Calculated properties

monoclinic AgPO3 (silver(I) metaphosphate) (space group C2/m, monoclinic); DFT-r2SCAN; theoretical smallest direct gap: 1.144 eV
triclinic Sr2Ga2Si2PN5 (space group P1, triclinic), using the Sr2Al2Si2PN5 cell parameters; DSH; theoretical smallest direct gap: 4.098 eV
tetragonal CsKCaH4 (space group I4mm, tetragonal); mTASK; theoretical smallest direct gap: 6.990 eV
tetragonal CaSnP2 (space group I-42d, tetragonal); DSH; theoretical smallest direct gap: 2.215 eV
rhombohedral Zn3MoO6 (space group R3, rhombohedral), (0001) in-plane biaxial strain of -2%; DFT-HSE06; theoretical smallest direct gap: 3.194 eV
cubic Na3AuO (space group Pm-3m, cubic), (001) in-plane biaxial strain of +1%; DFT-HSE06; theoretical smallest direct gap: 1.770 eV
rhombohedral LiBa2AgBr6 (space group R3, rhombohedral); DFT-PBEsol; theoretical smallest direct gap: 2.925 eV
monoclinic Sr2La2O2S3 (space group C2/m, monoclinic); MGGAC; theoretical smallest direct gap: 3.013 eV
tetragonal GaAl4As5 (space group I-4m2, tetragonal), using the GaAl4P5 cell parameters; DFT-HSE06; theoretical smallest direct gap: 2.033 eV
tetragonal ScHfTaO6 (space group P4_2nm, tetragonal), [100] axis strained uniaxially by +1.5%; evGW0@r2SCAN; theoretical smallest direct gap: 5.615 eV
rhombohedral diantimony tritelluride (space group R-3m, rhombohedral), strained +1.2% in shear between [1-100] and [11-20]; HSE06+D3(BJ) (remark: doubtful: the gap is so narrow that the bands may be crossed or inverted); theoretical smallest direct gap: 0.123 eV
orthorhombic Ba4BiAsO8 (space group Cmmm, orthorhombic), [100] axis strained uniaxially by -1.5%; DFT-HSE06; theoretical smallest direct gap: 3.287 eV; energy relative to the unstrained cell: 1.549 meV/atom; uniaxial stress, positive in tension: -2.014 GPa
RuGa2 (space group Fddd), +2.25% biaxial strain in the (001) plane, other dimensions held; SCAN+rVV10; theoretical smallest direct gap: 1.197 eV
hexagonal TiSi2C3 (space group P6_3mc, hexagonal); DFT-r2SCAN; theoretical smallest direct gap: 1.786 eV
rhombohedral BaBiO3 (space group R-3), +0.75% biaxial strain in the (11-20) plane; HSE03 (remark: doubtful: the cells may differ in a second way, such as a distortion that only some of them made, so their differences needn't come from the stated change); theoretical smallest direct gap: 1.604 eV
cubic Ba2LaBiO6 (space group Fm-3m, cubic); PBEsol+D3(BJ); theoretical smallest direct gap: 2.556 eV; vs measured: Ba2LaBiO6 (C2/m): band gap = 1.6 eV (optical absorption)